r2SCAN meta-GGA predicts that rhombohedral ScNbFe3Ni (space group R3m, rhombohedral) has a G of 77 GPa and a Young's modulus E of 197 GPa.

r2SCAN meta-GGA predicts that monoclinic Rh14Pt11Sn3 (space group C2/m, monoclinic) has a formation enthalpy of -0.12 eV atom⁻¹.

r2SCAN+rVV10 predicts that triclinic Cs2Be7FeHf8Te8 (space group P1, triclinic) has a maximum local moment m_max of 1.35 μB, a saturation magnetic polarisation Js of 0.00 T, a modulus of the electron spin polarization P(EF) of 0.00 % and an energy change from FM to the most stable non-FM ordering of -14 meV per magnetic atom.

r2SCAN meta-GGA gives Ni5GeB2 (space group I4/mcm) a ρ_calc of 8.29 g/cm3, a decomposition energy (negative if stable) of 50 meV/atom, an atomization energy per atom of 5.19 eV atom⁻¹ and a D(EF) of 0.47 per eV per atom.

HSE06 hybrid DFT predicts that skippenite (Bi2TeSe2) (space group R-3m, rhombohedral) has a calculated minimum vertical gap between the valence and conduction bands of 1.19 eV. As measured, Bi2TeSe2 (alloy, R-3m) has a band gap of 0.25 eV (ARPES at 10-80 K).

r2SCAN meta-GGA predicts that the (0001) rhombohedral Ni2ZnGe3 surface (space group R3m, rhombohedral) (NM calculation) has a specific surface energy of 0.95 J m-2.

r2SCAN meta-GGA gives kesterite Ag2ZnSiSe4 a G of 16 GPa and a Young's modulus E of 44 GPa.

r2SCAN meta-GGA predicts that tetragonal La2Pd2Pb (space group P4/mbm, tetragonal) has a formation enthalpy of -0.91 eV atom⁻¹.